First-principles data

Crystal & Space group & System & Functional & Theoretical smallest valence-to-conduction band gap at the same k-point [eV] & experimental value \\
\hline
Ga$_{2}$O$_{3}$ (gallium oxide) & - & slab model of the (0001) surface, around 9 angstroms thick, outermost gallium swapped out for lutetium & HSE06@PBE & 3.310 & - \\
Bi3SbTe6 & Cm & sheet, 2 layers & HSE06+D3(BJ) & 0.815 & - \\
Cd3SeTe2 & Imm2 & (010) surface, 6.9 Å film & HSE06@PBE & 2.158 & - \\
β-Ga2Se3 & Cc & (010) surface, 11.7 Å film & DFT (PBE) & 1.477 & bulk Ga2Se3 (Cc): band gap 2.28 eV (optical absorption edge) \\
BaCaF$_{4}$ (barium calcium fluoride) & R-3m & - & GLLB-SC & 12.40 & - \\
CdZn2Te3 & I-4m2 & (100) surface, 6.6 Å film & HSE06@PBE & 2.394 & - \\
Na4ZrCO6 & C2 & - & HSE06@PBE & 5.177 & - \\
Ti$_{2}$N$_{2}$O(010) surface & Cc & d$_{slab}$ = 7.7 Å & r2SCAN meta-GGA & 2.033 & - \\